pyrochlore scandium disilicate (Fd$\bar{3}$m), at 2 GPa by hybrid DFT (HSE06) -> theoretical smallest direct gap 5.811 eV
Ba1 Ga2 Se2 Te2 (Cccm) by PBE0 -> theoretical smallest direct gap 2.672 eV
Br3 Cl1 Cs2 Hg1 (Immm) by DFT-LDA -> theoretical smallest direct gap 2.062 eV
C2 Cs1 S6 Sc1 (R$\bar{3}$), on the lattice of CsAlC2S6 by HSE12s -> theoretical smallest direct gap 2.226 eV
Hf2 N3 Na1 (P$\bar{3}$m1), +1% biaxial strain in the (0001) plane, other dimensions held by WC -> theoretical smallest direct gap 2.509 eV
Ag1 Cl6 Na1 Sn2 (R3) by r2SCAN+D3(BJ) -> theoretical smallest direct gap 3.875 eV
beta-lead dioxide, -2.4% biaxial strain in the (100) plane by hybrid DFT (HSE06) -> theoretical smallest direct gap 0.971 eV, energy relative to the unstrained cell 8.731 meV/atom, mean in-plane stress, positive in tension -4.351 GPa
Li2 S2 Sc1 Se2 Tl1 (P1), -0.75% uniaxial strain along [010] by vdW-DF-cx -> theoretical smallest direct gap 1.881 eV
Ge5 S4 Se1 (I4/mmm) by hybrid DFT (HSE06) -> theoretical smallest direct gap 0.229 eV
Al2 As3 In2 Sb1 (Pmm2) by hybrid DFT (HSE06) -> theoretical smallest direct gap 1.020 eV
Cu1 F1 Se1 Sr1 (P4/nmm) by hybrid DFT (HSE06) -> theoretical smallest direct gap 2.510 eV [lab value: Cu1 F1 Se1 Sr1 (P4/nmm): optical gap 2.8 eV (at an unstated temperature, by optical transmission, on a film)]
cubic perovskite rubidium magnesium chloride, +1% biaxial strain in the (110) plane, other dimensions held by DD-r2SCANH -> theoretical smallest direct gap 8.174 eV
BeGeN2 (I-42d), +1.6% biaxial strain in the (100) plane by LAK -> theoretical smallest direct gap 4.290 eV [lab value: unstrained BeGeN2 (Pmc21): band gap 4.9 eV (powder, diffuse reflectance)]
Al4SbP3 (Amm2) by hybrid DFT (HSE06) -> theoretical smallest direct gap 1.142 eV
Au1 I2 Tl1 (C2/m), +1% uniaxial strain along [001] by mBJ -> theoretical smallest direct gap 2.865 eV
As4 Ga7 P2 Sb1 (R3m) by hybrid DFT (HSE06) -> theoretical smallest direct gap 0.589 eV
In1 P1 S4 (I222) by GW (G₀W₀@r2SCAN) -> theoretical smallest direct gap 3.927 eV [lab value: In1 P1 S4 (I-4): band gap 3.44 eV]
α-copper indium diselenide, at 2 GPa by r2SCANh -> theoretical smallest direct gap 0.710 eV [lab value: CuInSe2 (chalcopyrite, I-42d) at ambient pressure: band gap 1.04 eV]
As3 Ga2 In4 P3 (P3m1), at 2 GPa by DFT (r2SCAN) -> theoretical smallest direct gap 0.523 eV
GeSi4C5 (P3m1) by TPSSh -> theoretical smallest direct gap 3.492 eV
SrW2O6 (C2/m), -1.5% biaxial strain in the (001) plane, other dimensions held by DFT (r2SCAN) -> theoretical smallest direct gap 1.619 eV
CdSe (R3m) by hybrid DFT (HSE06) -> theoretical smallest direct gap 1.539 eV [lab value: CdSe (P63mc): band gap 1.8 eV (295 K)]
Pb3 S1 Se2 (P$\bar{3}$m1) by DFT-LDA -> theoretical smallest direct gap 0.156 eV
As8 Ge1 Se8 Sn7 (P2), at 3 GPa by rVV10 -> theoretical smallest direct gap 0.787 eV
zinc silicon nitride (ZnSiN$_{2}$) (I$\bar{4}$2d) by evGW0@PBEsol -> theoretical smallest direct gap 4.879 eV
galena (lead(II) sulfide) by MGGAC -> theoretical smallest direct gap 0.755 eV [lab value: smallest direct gap 0.41 eV (rocksalt, 300 K, direct)]
Sb3AsNb4O16 (P1) by hybrid DFT (HSE06) -> theoretical smallest direct gap 3.523 eV, hole mass (harmonic mean over directions) 1.708 m_e
Al3 In1 Sb4 (P3m1), +3% biaxial strain in the (11-20) plane by PBE0 -> theoretical smallest direct gap 1.556 eV, energy relative to the unstrained cell 18.74 meV/atom, mean in-plane stress, positive in tension 3.171 GPa
KRb3Sr4Bi4 (I4mm), +2.4% biaxial strain in the (001) plane by MN15 -> theoretical smallest direct gap 2.009 eV
Hf2NbV5S12 (P1), +3.6% biaxial strain in the (001) plane, other dimensions held by DD-r2SCANH+SOC -> theoretical smallest direct gap 1.236 eV
Mo1 S1 Se1 (P3m1) by HISS+SOC -> theoretical smallest direct gap 1.300 eV
Cd1 Se1 Te3 Zn3 (Pmm2) by PBEsol+SOC -> theoretical smallest direct gap 0.554 eV